Formula; Space group; System; Theory; Remark; Result; measured
TiWCP; R3m, No. 160; +3.6% biaxial strain in the (10-10) plane; DFT-PBEsol; -; "lattice parameter along the a axis 3.107 Å; c lattice constant 18.20 Å; calculated density 8.743 g/cm3; average nearest-neighbor distance 2.206 Å; shortest Ti–X distance (X in the first shell) 2.084 Å; maximum first-shell bond length around titanium 2.133 Å"; -
InGa₃Al₂N₆; Cm, No. 8; -; PET-OMAD-S+D3(BJ) (machine-learned potential); without LO-TO splitting; highest-frequency Γ mode without LO–TO splitting 731 cm⁻¹; -
AlVO₂Se₂; Cmmm, No. 65; -; DFT-PBEsol; -; ΔH_f -1.38 eV atom⁻¹; -
β-MoNi₄; -; -; SevenNet-0 (machine-learned potential); -; mean atomic volume 11.7 Å3/atom; volume 11.66 Å³/atom (diffraction)
Pd; I4/mmm, No. 139; -; SevenNet-l3i5 (machine-learned potential); -; mean atomic volume 15.7 Å3/atom; Pd (Fm-3m): volume 14.71 Å³/atom (diffraction)
Se; P3121; -; revPBE+D3; -; computed energy gap 0.60 eV; band gap 1.8 eV (0 K)
SrAl₂TiO₆; P4/mmm, No. 123; -; MACE-MPA-0 (machine-learned potential); -; "elastic tensor component C44 89.60 GPa; Poisson's ratio (Voigt–Reuss–Hill average) 0.261; longitudinal wave velocity of the polycrystalline aggregate 8.311 km s⁻¹; transverse sound velocity v_t of the polycrystalline aggregate 4.723 km s⁻¹; Debye temperature Θ_D from the average sound velocity 722.5 K"; -
In₂GaPAs₂; Cm, No. 8; -2% biaxial strain in the (001) plane; DFT-PBEsol; -; computed direct gap E_g,dir 0.160 eV; -